Calculated properties

Calculations on TiTaMo2 [Pmmm] with LDA yield a cell volume per atom of 15.5 Å^3/atom.

With HSE06, we obtain for ZrNiGe [P4/nmm] a theoretical band-gap energy of 0.00 eV.

Calculations on ordered Cd$_{0.25}$Zn$_{0.75}$O [R3m, #160] with Hartree-Fock yield a theoretical E$_{g}$^dir of 9.914 eV. As measured, Cd0.25Zn0.75O (alloy, P63mc) has a band gap of 2.46 eV (film, near-band-edge luminescence).

With PBEsol, we obtain for lanthanum sulfide (LaS$_{2}$) [C2/m, #12] a lowest Γ-point phonon frequency excluding acoustic modes (imaginary reported as negative) of 70.53 cm-1.

With SCAN+rVV10, we obtain for aluminum niobium oxide (AlNbO$_{4}$) [Cmmm, #65] (-3% [100] uniaxial strain) a strain energy of 19.25 meV/atom and a stress along the uniaxial loading direction (positive for tension) of -20.15 GPa.

Calculations on Cd$_{3}$Hg$_{2}$Se$_{3}$Te$_{2}$ [Cm, #8] with PET-OMat-S (machine-learned potential) yield a cell volume per atom of 32.7 Å^3/atom.

With HSE06, we obtain for rubidium chloride (RbCl$_{3}$) [R$\bar{3}$m, #166] a theoretical band-gap energy of 4.09 eV.

Calculations on KSe [P63/mmc] with LDA (remark: without LO-TO splitting) yield an ω$_{max}$(Γ) of 255 cm-1.